trirutile nickel tantalate by rVV10 -> spin magnetic moment of Ni 1.55 Bohr magnetons; vs experimental value: ordered moment 1.6 μB (for Ni, 1.5 K, neutron powder diffraction)
NiCr2O4 (nickel(II) chromite) (Fd-3m, #227) by PBEsol -> spin magnetic moment of Ni 1.21 Bohr magnetons, spin magnetic moment of Cr 2.16 Bohr magnetons; vs experimental value: NiCr2O4 (Fddd): ordered moment 1.83 μB (for Ni, 2 K, neutron powder diffraction), ordered moment 1.49 μB (for Cr, 2 K, neutron powder diffraction)
NiSO4 (nickel sulphate) (Cmcm, #63) by vdW-DF2 -> spin magnetic moment of Ni 1.60 Bohr magnetons; vs experimental value: ordered moment 2.1 μB (orthorhombic, for Ni, 4.2 K)
antiperovskite MgNi3C by HSE06+D3 -> spin magnetic moment of Ni 0.26 Bohr magnetons
Ni2ZrAl (Fm-3m, #225) by AM05 -> spin magnetic moment of Ni 0.00 Bohr magnetons
spinel trinickel tetrasulfide by RPBE -> spin magnetic moment of Ni 0.00 Bohr magnetons
C16 Zr2Ni by r2SCAN-L -> spin magnetic moment of Ni 0.00 Bohr magnetons
NiAs-type nickel sulphide by PBE -> spin magnetic moment of Ni 0.00 Bohr magnetons; vs experimental value: ordered moment 1.66 μB (for Ni, 4.2 K, neutron powder diffraction)
LaNi12B6 (Cmc21) by vdW-DF2 -> spin magnetic moment of Ni 0.00 Bohr magnetons
tetragonal trinickel phosphide by r2SCAN -> spin magnetic moment of Ni 0.00 Bohr magnetons
CdCl2-type nickel dichloride by BLYP (remark: it relaxed far from the starting structure) -> spin magnetic moment of Ni 1.49 Bohr magnetons; vs experimental value: ordered moment 2.11 μB (for Ni)
PrNi5 (P6/mmm, #191) by revPBE (remark: 4f moments left out) -> spin magnetic moment of Ni 0.40 Bohr magnetons
monoclinic TaNi3 by HSE06 -> spin magnetic moment of Ni 0.00 Bohr magnetons
Heusler Ni2TiGa (Fm-3m, #225) by PBE -> spin magnetic moment of Ni 0.00 Bohr magnetons, spin magnetic moment of Ti 0.00 Bohr magnetons
double perovskite barium nickel tungstate by r2SCAN+D3 -> spin magnetic moment of Ni 1.68 Bohr magnetons; vs experimental value: ordered moment 2.3 μB (perovskite, for Ni, neutron diffraction)
Nd3Ni13B2 (P6/mmm, #191) by HSE06+D3 (remark: 4f moments left out) -> spin magnetic moment of Ni 0.77 Bohr magnetons
Li3NiCoMnO6 (C2) by revPBE+D3 -> spin magnetic moment of Ni 1.49 Bohr magnetons, spin magnetic moment of Mn 2.42 Bohr magnetons
O'3-sodium nickel dioxide by r2SCAN+D4 -> spin magnetic moment of Ni 0.83 Bohr magnetons; vs experimental value: ordered moment 1 μB (monoclinic Jahn-Teller distorted layered structure, powder, for Ni, neutron diffraction)
columbite nickel(II) niobate by r2SCAN+D3 -> spin magnetic moment of Ni 1.64 Bohr magnetons
NiPS3 (C2/m) by PBEsol -> spin magnetic moment of Ni 1.01 Bohr magnetons; vs experimental value: ordered moment 1.05 μB (monoclinic layered honeycomb, for Ni, quoted from earlier experiment)
L21 Ni2HfAl by r2SCAN+rVV10 -> spin magnetic moment of Ni 0.00 Bohr magnetons
Ni2P (dinickel phosphide) (P-62m, #189) by PBE0 -> spin magnetic moment of Ni 0.00 Bohr magnetons
perovskite potassium trifluoronickelate by LDA -> spin magnetic moment of Ni 1.37 Bohr magnetons; vs experimental value: ordered moment 2.2 μB (cubic, for Ni, 4.2 K)
dwornikite (NiSO4·H2O) by PBEsol -> spin magnetic moment of Ni 1.57 Bohr magnetons